Computed values

tetragonal MgIrZn (I4mm, #107) by r2SCAN → phonon contribution to the basal-plane electrical resistivity at 300 K 12.61 μΩ cm, phonon-limited resistivity along the c axis at 300 K 9.141 μΩ cm, λ<sub>e</sub>-ph 0.279, 300 K electron mean free path 15.61 nm
hexagonal HfScB<sub>4</sub> (P6/mmm, #191), 1 + 1 superlattice by r2SCAN → phonon contribution to the basal-plane electrical resistivity at 300 K 7.176 μΩ cm, λ<sub>e</sub>-ph 0.269, 300 K electron mean free path 17.76 nm
tetragonal SrCu<sub>2</sub>SiAs (I4mm, #107), on the lattice of SrPd2SiAs by r2SCAN → phonon contribution to the basal-plane electrical resistivity at 300 K 27.94 μΩ cm, phonon-limited resistivity along the c axis at 300 K 26.77 μΩ cm, λ<sub>e</sub>-ph 0.426, 300 K electron mean free path 7.721 nm
hexagonal MoRu<sub>2</sub> (P6<sub>3</sub>/mmc, #194) by PBEsol → phonon contribution to the basal-plane electrical resistivity at 300 K 14.31 μΩ cm, phonon-limited resistivity along the c axis at 300 K 17.70 μΩ cm, λ<sub>e</sub>-ph 0.675, 300 K electron mean free path 4.866 nm
tetragonal CaTiGa (P4/nmm, #129), on the lattice of CaScGa by r2SCAN → phonon contribution to the basal-plane electrical resistivity at 300 K 36.26 μΩ cm, phonon-limited resistivity along the c axis at 300 K 75.24 μΩ cm, λ<sub>e</sub>-ph 0.196, 300 K electron mean free path 7.124 nm
tetragonal HfRh<sub>4</sub>Zn<sub>2</sub>Al (P4/mmm, #123) by r2SCAN → phonon contribution to the basal-plane electrical resistivity at 300 K 8.091 μΩ cm, phonon-limited resistivity along the c axis at 300 K 6.855 μΩ cm, λ<sub>e</sub>-ph 0.104, 300 K electron mean free path 31.16 nm
BaNiSn2Ge (I4mm) by r2SCAN → phonon contribution to the basal-plane electrical resistivity at 300 K 24.46 μΩ cm, phonon-limited resistivity along the c axis at 300 K 30.61 μΩ cm, λ<sub>e</sub>-ph 0.361, 300 K electron mean free path 8.658 nm
tetragonal CaAg<sub>2</sub>Ge<sub>2</sub> (I4/mmm, #139) by r2SCAN → phonon contribution to the basal-plane electrical resistivity at 300 K 14.39 μΩ cm, phonon-limited resistivity along the c axis at 300 K 8.462 μΩ cm, λ<sub>e</sub>-ph 0.301, 300 K electron mean free path 13.83 nm
hexagonal Ca<sub>3</sub>ZnAl<sub>3</sub>Ga<sub>2</sub> (P-62m, #189), on the lattice of Ca3ZnAl3Sn2 by r2SCAN → phonon contribution to the basal-plane electrical resistivity at 300 K 59.92 μΩ cm, phonon-limited resistivity along the c axis at 300 K 34.70 μΩ cm, λ<sub>e</sub>-ph 0.483, 300 K electron mean free path 4.802 nm
tetragonal IrCuZn<sub>4</sub> (P4/mmm, #123) by r2SCAN → phonon contribution to the basal-plane electrical resistivity at 300 K 15.63 μΩ cm, phonon-limited resistivity along the c axis at 300 K 15.01 μΩ cm, λ<sub>e</sub>-ph 0.514, 300 K electron mean free path 8.302 nm
La3AgN3 (P4/mmm) by r2SCAN → phonon contribution to the basal-plane electrical resistivity at 300 K 30.76 μΩ cm, phonon-limited resistivity along the c axis at 300 K 65.29 μΩ cm, λ<sub>e</sub>-ph 0.256, 300 K electron mean free path 7.511 nm
HfZr3P2 (I4mm), on the lattice of HfTi3P2 by PBEsol → phonon contribution to the basal-plane electrical resistivity at 300 K 17.18 μΩ cm, phonon-limited resistivity along the c axis at 300 K 25.73 μΩ cm, λ<sub>e</sub>-ph 0.447, 300 K electron mean free path 6.800 nm
BaAl2PtAu (I4mm) by r2SCAN → phonon contribution to the basal-plane electrical resistivity at 300 K 22.44 μΩ cm, phonon-limited resistivity along the c axis at 300 K 84.12 μΩ cm, λ<sub>e</sub>-ph 0.684, 300 K electron mean free path 4.585 nm
tetragonal CaScTaAu<sub>2</sub> (I-4m2, #119) by r2SCAN (remark: doubtful) → phonon contribution to the basal-plane electrical resistivity at 300 K 126.6 μΩ cm, phonon-limited resistivity along the c axis at 300 K 139.3 μΩ cm, λ<sub>e</sub>-ph 0.344, 300 K electron mean free path 3.983 nm
tetragonal BaNiSn<sub>3</sub> (I4mm, #107) by PBEsol → phonon contribution to the basal-plane electrical resistivity at 300 K 17.65 μΩ cm, phonon-limited resistivity along the c axis at 300 K 25.13 μΩ cm, λ<sub>e</sub>-ph 0.308, 300 K electron mean free path 10.49 nm
W2C (P-31m) by r2SCAN → phonon contribution to the basal-plane electrical resistivity at 300 K 47.73 μΩ cm, phonon-limited resistivity along the c axis at 300 K 45.35 μΩ cm, λ<sub>e</sub>-ph 1.137, 300 K electron mean free path 2.266 nm [experiment: W2C (α): resistivity 80 μΩ cm (298 K)]
Ti4WRu (P4/mmm) by PBEsol → phonon contribution to the basal-plane electrical resistivity at 300 K 47.38 μΩ cm, phonon-limited resistivity along the c axis at 300 K 106.8 μΩ cm, λ<sub>e</sub>-ph 1.296, 300 K electron mean free path 1.562 nm
Y3AlN (Pm-3m), +0.8% biaxial strain in the (111) plane by r2SCAN → phonon contribution to the basal-plane electrical resistivity at 300 K 26.30 μΩ cm, phonon-limited resistivity along the c axis at 300 K 26.06 μΩ cm, λ<sub>e</sub>-ph 0.224, 300 K electron mean free path 8.951 nm
tetragonal ZrVW (P4/nmm, #129), on the lattice of TiVW by PBEsol → phonon contribution to the basal-plane electrical resistivity at 300 K 26.18 μΩ cm, phonon-limited resistivity along the c axis at 300 K 49.04 μΩ cm, λ<sub>e</sub>-ph 1.029, 300 K electron mean free path 2.450 nm
trigonal Ta<sub>2</sub>W<sub>3</sub>CN<sub>4</sub> (P3m1, #156) by r2SCAN → phonon contribution to the basal-plane electrical resistivity at 300 K 48.11 μΩ cm, phonon-limited resistivity along the c axis at 300 K 89.25 μΩ cm, λ<sub>e</sub>-ph 1.020, 300 K electron mean free path 3.137 nm
hexagonal TiNi<sub>2</sub>Ge (P6<sub>3</sub>/mmc, #194), on the lattice of ZrNi2Ge by PBEsol → phonon contribution to the basal-plane electrical resistivity at 300 K 39.92 μΩ cm, phonon-limited resistivity along the c axis at 300 K 147.9 μΩ cm, λ<sub>e</sub>-ph 0.489, 300 K electron mean free path 3.936 nm
tetragonal La<sub>2</sub>SbSe (P4/mmm, #123) by r2SCAN → phonon contribution to the basal-plane electrical resistivity at 300 K 27.55 μΩ cm, phonon-limited resistivity along the c axis at 300 K 24.27 μΩ cm, λ<sub>e</sub>-ph 0.270, 300 K electron mean free path 8.583 nm
YRhAl5 (P4/mmm) by r2SCAN → phonon contribution to the basal-plane electrical resistivity at 300 K 9.273 μΩ cm, phonon-limited resistivity along the c axis at 300 K 19.74 μΩ cm, λ<sub>e</sub>-ph 0.251, 300 K electron mean free path 15.71 nm
tetragonal Ag<sub>2</sub>Cu<sub>5</sub>Al (I4/mmm, #139), on the lattice of Ag2Zn5Al by r2SCAN → phonon contribution to the basal-plane electrical resistivity at 300 K 8.179 μΩ cm, phonon-limited resistivity along the c axis at 300 K 8.532 μΩ cm, λ<sub>e</sub>-ph 0.376, 300 K electron mean free path 12.51 nm
tetragonal ordered Ge<sub>0.5</sub>Si<sub>0.5</sub>HfSb (P-4m2, #115) by r2SCAN → phonon contribution to the basal-plane electrical resistivity at 300 K 16.41 μΩ cm, phonon-limited resistivity along the c axis at 300 K 56.52 μΩ cm, λ<sub>e</sub>-ph 0.366, 300 K electron mean free path 9.134 nm
Hf3TiAl2C2 (P3m1) by r2SCAN → phonon contribution to the basal-plane electrical resistivity at 300 K 11.07 μΩ cm, phonon-limited resistivity along the c axis at 300 K 44.45 μΩ cm, λ<sub>e</sub>-ph 0.213, 300 K electron mean free path 12.11 nm
fcc Ir (Fm-3m), -2.25% uniaxial strain along [111] by r2SCAN → phonon contribution to the basal-plane electrical resistivity at 300 K 4.516 μΩ cm, phonon-limited resistivity along the c axis at 300 K 4.583 μΩ cm, λ<sub>e</sub>-ph 0.425, 300 K electron mean free path 8.770 nm [experiment: unstrained Ir (Fm-3m): resistivity 5.3 μΩ cm (293 K), resistivity 4.7 μΩ cm (polycrystal, 273 K, handbook value), electron–phonon coupling constant 0.33 (by McMillan's formula, from Tc and Debye temperature, assuming mu* = 0.13)]
LaAuZn2 (R3m) by r2SCAN → phonon contribution to the basal-plane electrical resistivity at 300 K 65.50 μΩ cm, phonon-limited resistivity along the c axis at 300 K 261.7 μΩ cm, λ<sub>e</sub>-ph 1.730, 300 K electron mean free path 1.926 nm
tetragonal SrHfIr2Al (#119) by r2SCAN → phonon contribution to the basal-plane electrical resistivity at 300 K 25.01 μΩ cm, phonon-limited resistivity along the c axis at 300 K 24.38 μΩ cm, λ<sub>e</sub>-ph 0.296, 300 K electron mean free path 8.223 nm
tetragonal TiRh<sub>2</sub>Pd (P4/mmm, #123) by r2SCAN → phonon contribution to the basal-plane electrical resistivity at 300 K 13.48 μΩ cm, phonon-limited resistivity along the c axis at 300 K 14.29 μΩ cm, λ<sub>e</sub>-ph 0.343, 300 K electron mean free path 6.873 nm
hexagonal Pd<sub>2</sub>Cu (P6<sub>3</sub>/mmc, #194) by r2SCAN → phonon contribution to the basal-plane electrical resistivity at 300 K 6.251 μΩ cm, phonon-limited resistivity along the c axis at 300 K 8.503 μΩ cm, λ<sub>e</sub>-ph 0.232, 300 K electron mean free path 12.61 nm
rock-salt ZrN, +3% uniaxial strain along [111], other dimensions held by r2SCAN → phonon contribution to the basal-plane electrical resistivity at 300 K 17.19 μΩ cm, phonon-limited resistivity along the c axis at 300 K 17.47 μΩ cm, λ<sub>e</sub>-ph 0.910, 300 K electron mean free path 4.213 nm [experiment: unstrained ZrN (Fm-3m): electron–phonon coupling constant 0.6266 (by McMillan's formula); unstrained ZrN (NaCl type, Fm-3m): resistivity 13.6 μΩ cm (298 K); unstrained ZrN (fcc, Fm-3m): resistivity 21 μΩ cm]